Simulation summary

Nd10OSe14 (space group I41/acd)
functional: vdW-DF3-opt2
unit cell dimension a: 15.616 Å
c: 20.638 Å
lab value: a = 15.598, c = 20.629 Å (293 K, diffraction)

MgO (space group Fm-3m)
functional: BLYP
unit cell dimension a: 4.274 Å
lab value: a = 4.2 Å (rock salt, powder XRD)

RbInS2 (space group C2/c)
functional: PBE
unit cell dimension a: 11.314 Å
unit-cell edge length b: 11.314 Å
c: 15.860 Å
angle β between lattice vectors a and c: 100.30 degrees
lab value: a = 11.065, b = 11.064, c = 15.58 Å (single crystal, 153 K, single-crystal X-ray diffraction, on the paper's own axes)

hP12-WB2
functional: r2SCANh
unit cell dimension a: 3.010 Å
c: 13.886 Å
lab value: a = 2.985, c = 13.878 Å (W2B5 type, arc-melted, X-ray powder diffraction)

Hg2SO4 (space group P2/c)
functional: HSE06
unit cell dimension a: 6.275 Å
unit-cell edge length b: 4.620 Å
c: 8.563 Å
angle β between lattice vectors a and c: 92.84 degrees
lab value: a = 6.28, b = 4.427, c = 8.367 Å (X-ray diffraction, on the paper's own axes)

Nb3Se5Cl7 (space group P21/m)
functional: r2SCAN
unit cell dimension a: 8.073 Å
unit-cell edge length b: 12.711 Å
c: 8.320 Å
angle β between lattice vectors a and c: 108.37 degrees

half-Heusler YNiSb
functional: optB86b-vdW
unit cell dimension a: 6.312 Å
lab value: a = 6.312 Å (diffraction)

perovskite KZnF3 (space group Pm-3m)
functional: BEEF-vdW
unit cell dimension a: 4.168 Å
lab value: a = 4.056 Å